DFT results

According to r²SCAN, CoNb₄S₈ (space group P6₃/mmc) has an atomic volume of 17.9 Å^3/atom. At the HSE06 level, Sr₂MgGa₃ (space group Cm) shows an atomic volume of 25.6 Å^3/atom. At the r²SCAN level, CoAl2 (space group Fm-3m) shows an atomic volume of 14.7 Å^3/atom. At the HSE06 level, GeMoO₄ (space group C2/m) shows an atomic volume of 10.1 Å^3/atom. According to HSEsol, Mg₈AlSn₇As₁₆ (space group I4̄) has an atomic volume of 26.7 Å^3/atom. At the r²SCAN level, Hf32F (space group Pm-3m) (no spin) shows an atomic volume of 21.8 Å^3/atom. At the r²SCAN level, Sc₃N₂ (space group R3̄m) shows an atomic volume of 14.2 Å^3/atom. At the r²SCAN level, Ti2ON (space group P4/mmm) shows an atomic volume of 9.6 Å^3/atom. At the r²SCAN level, Pd30In2Bi8P (space group P4/mmm) (no spin) shows an atomic volume of 17.1 Å^3/atom. At the r²SCAN level, V₅Mn₆Ga (space group Immm) shows an atomic volume of 13.4 Å^3/atom. According to r²SCAN, Cu₁₅AuP₁₆N₃₂ (space group I4̄) has an atomic volume of 9.7 Å^3/atom. At the B3LYP level, Cu₈Al₇O₁₃(BO₃) (space group R3m) (NSP calculation) shows an atomic volume of 10.3 Å^3/atom. According to r²SCAN, YbSi₃ (space group I4/mmm) has an atomic volume of 17.0 Å^3/atom. Measurements on YbSi3 (I4/mmm) find a volume of 17.10 Å³/atom (293 K, diffraction). According to r²SCAN, Pd₁₅AgSn₄ (space group P4/mmm) has an atomic volume of 15.9 Å^3/atom. At the r²SCAN level, Bi₂Si₂O₇ (space group C2/m) shows an atomic volume of 13.9 Å^3/atom. At the r²SCAN+rVV10 level, Bi₃InS₆ (space group P2₁/m) shows an atomic volume of 25.3 Å^3/atom. According to r²SCAN, Nb2AlC MAX phase (space group P63/mmc) has an atomic volume of 14.5 Å^3/atom. According to r²SCAN, Pd₁₅ReSe₃₂ (space group P1̄) has an atomic volume of 20.8 Å^3/atom. At the vdW-DF3-opt2 level, Sc₂Cl₃ (space group C2/m) shows an atomic volume of 21.9 Å^3/atom. According to rev-vdW-DF2, SbTe₂ (space group C2/m) has an atomic volume of 33.7 Å^3/atom. According to r²SCAN+rVV10, CuGeAsTe (space group Pca2₁) has an atomic volume of 23.9 Å^3/atom. According to r²SCAN, bixbyite In₂O₃ (space group Ia3̄) has an atomic volume of 13.1 Å^3/atom. As measured, In2O3 (Ia-3) has a volume of 12.94 Å³/atom (diffraction). At the r²SCAN level, Sc₅AsSe₄ (space group I4/m) shows an atomic volume of 20.4 Å^3/atom. At the GGA-PBEsol level, Nb4GaC2 (space group P63/mmc) shows an atomic volume of 14.0 Å^3/atom.